Computed values

Task: estimate the DFT-PBEsol result for wurtzite SiGe ((11-20) in-plane biaxial strain of +1.2%).
Answer: mean atomic volume 21.8 Å3/atom

Q: What does DFT-PBEsol give for HgGa2S4 (C2)?
A: The mean atomic volume is 22.2 Å3/atom.
Experiment gives HgGa2S4 (I-4) a volume of 22.21 Å³/atom (diffraction).

Q: What does DFT-PBE give for SnTi2Ba3O9 (P4/mmm) ((100) in-plane biaxial strain of +2.4%)?
A: The mean atomic volume is 14.0 Å3/atom.

Task: estimate the DFT-PBEsol result for AgNaO (F-43m) ((001) in-plane biaxial strain of -2%).
Answer: mean atomic volume 14.1 Å3/atom
Experimentally, unstrained AgNaO (I-4m2) has a volume of 17.37 Å³/atom (diffraction).

Task: estimate the DFT-PBEsol result for cubic tungstic oxide (under uniaxial strain of -1.2% in the [111] direction).
Answer: mean atomic volume 13.8 Å3/atom
In the lab, unstrained WO3 (P21/c) shows a volume of 13.24 Å³/atom (diffraction).

Task: estimate the DFT (LDA) result for B2 ScMg.
Answer: mean atomic volume 21.5 Å3/atom

Task: estimate the PET-MAD-S 1.6 (machine-learned potential) result for γ-CuTi-type AgTi (under uniaxial strain of -0.75% in the [100] direction).
Answer: mean atomic volume 17.2 Å3/atom
In the lab, unstrained AgTi (P4/mmm) shows a volume of 17.17 Å³/atom (diffraction).

Q: What does rev-vdW-DF2 give for Cd2TeSe (P4/mmm)?
A: The mean atomic volume is 25.7 Å3/atom.